First-principles data

When AsP3 (R3) is calculated with DFT (LDA), the atomic volume is 19 Å^3/atom. We ran HSE12+SOC on GaAlY₆C₂ (Fm-3m, cubic) and found that its calculated E_gap is 0.0 eV. When NaH (Fm-3m) is calculated with PET-OMAD-S (machine-learned potential), the formation energy from the elements is -0.2 eV/atom. In the lab, it shows a formation enthalpy of -56.3 kJ/mol, or -0.292 eV per atom (at 298 K, from a table of selected values). We ran rev-vdW-DF2 on Cd₅S₃Te₂ (I-4m2, tetragonal) (-1.5% uniaxial strain along [001]) and found that its atomic volume is 30 Å^3/atom. We ran r²SCAN+SOC on In₄GaAsN₄ (Cm, monoclinic) (remark: doubtful: it includes the strain energy of another functional's geometry) and found that its formation energy from the elements is -0.1 eV/atom. We ran hybrid DFT (HSE06) on La2PdZnAs2O2 (P-4m2) (+0.8% uniaxial strain along [100]) and found that its atomic volume is 19 Å^3/atom. We ran vdW-DF3-opt2 on WAlS4 (Cmmm) and found that its density of states N(E) averaged over approximately EF ± 0.4 eV is 0.543 states/eV per atom. We ran DFT (PBEsol) on Rb2H2Se (C2/c) and found that its θD from the mean sound velocity is 156.0 K. We ran DFT (PBEsol) on PtTiSi (F-43m, cubic) and found that its shear modulus (VRH average) is 74.17 GPa, its E_VRH is 195.7 GPa, its elastic tensor component C11 is 247.4 GPa, its elastic tensor component C12 is 146.9 GPa, its elastic tensor component C44 is 96.33 GPa and its highest Γ-point phonon frequency of the simulation cell is 369.5 1/cm. When GaIn₂YN₄ (P3m1, trigonal) is calculated with PET-MAD-S 1.6 (machine-learned potential), the elastic tensor component C44 is 32.35 GPa, the Hill-averaged Poisson ratio is 0.347, the speed of sound (longitudinal, polycrystalline) is 5.701 km s⁻¹, the shear sound speed (polycrystalline) is 2.760 km s⁻¹ and the θD from the mean sound velocity is 372.8 K. When GeSi₃ (P-4m2, tetragonal) (at 3 GPa) is calculated with revTPSS, the atomic volume is 20 Å^3/atom. We ran r²SCAN+SOC on Mg2HfIn (P4/mmm) and found that its formation energy from the elements is -0.1 eV/atom. When Mn₂YGeSi (I4mm, tetragonal) is calculated with SCAN+rVV10, the density of states N(E) averaged over approximately EF ± 0.2 eV is 0.501 states/eV per atom, the spin polarization P close to the Fermi level is -40.72 % and the maximum local spin moment is 2.368 Bohr magnetons. When Mo₂ZrHf₃N₆ (P-6m2, hexagonal) is calculated with MACE-MPA-0 (machine-learned potential), the shear modulus (VRH average) is 112.3 GPa, the E_VRH is 293.7 GPa, the elastic tensor component C11 is 436.4 GPa, the elastic tensor component C12 is 198.9 GPa, the elastic tensor component C13 is 179.5 GPa and the elastic tensor component C33 is 332.2 GPa. We ran DFT (PBEsol) on Sn₂AgPd₂ (P-3m1, trigonal) and found that its bulk resistivity at room temperature is 11 μΩ cm. When CoNiCuSn2 (P3m1) (-2% biaxial strain in the (11-20) plane) is calculated with HISS, the calculated E_gap is 0.0 eV. We ran DFT (r2SCAN) on IrSr₂H₅ (I4mm, tetragonal) (+2.4% uniaxial strain along [001]) (remark: without LO-TO splitting) and found that its highest phonon wavenumber at q = 0 (without LO–TO splitting) is 1991 1/cm. When Al₂Mg₂Te₄Se (P-3m1, trigonal) (-1% uniaxial strain along [1-100]) is calculated with r²SCAN+D3(BJ), the atomic volume is 28 Å^3/atom. When ScCd₂Ge (P4/mmm, tetragonal) is calculated with rVV10, the density of states N(E) averaged over approximately EF ± 0.2 eV is 0.410 states/eV per atom. We ran r²SCAN+rVV10 on GaMgP (P4/nmm, tetragonal) and found that its density of states N(E) averaged over approximately EF ± 0.2 eV is 0.358 states/eV per atom. When In2GaAsSb2 (P3m1) (+1.5% biaxial strain in the (0001) plane, other dimensions held) is calculated with SevenNet-0+D3(BJ) (machine-learned potential) (remark: without LO-TO splitting), the highest phonon wavenumber at q = 0 (without LO–TO splitting) is 194 1/cm. When Sc₄PAsBi₂ (P2/m, monoclinic) (at 0.5 GPa) is calculated with DFT (r2SCAN), the density of states N(E) averaged over approximately EF ± 0.2 eV is 0.220 states/eV per atom. When MoVSe₃Te (P3m1, trigonal) is calculated with TM, the total magnetic moment per atom is 0.1 μB per atom. When RbBrF₂ (P6₃/mmc, hexagonal) (-1% biaxial strain in the (0001) plane) is calculated with hybrid DFT (HSE06), the atomic volume is 28 Å^3/atom.